Simulation summary

With SCAN, we obtain for a sheet of Pb2SO a CBM depth below vacuum of 2.91 eV. Calculations on the (001) GeSi3 surface in Cmcm, no. 63 (H-terminated 7.8 Å slab) with revTPSS yield a CBM depth below vacuum of 3.54 eV. Calculations on the (10-10) wurtzite ZnO surface in P63mc, no. 186 (8.5 Å thick layer) with optB88-vdW yield a CBM depth below vacuum of 4.59 eV. In experiments on it, the electron affinity is 4.6 eV ((10-10) face). With HSE06@PBE, we obtain for a sheet of gamma-InSe in R3m (3 layers) a CBM depth below vacuum of 4.47 eV. Measurements on InSe (layered, R3m) find an electron affinity of 4.45 eV (few layers).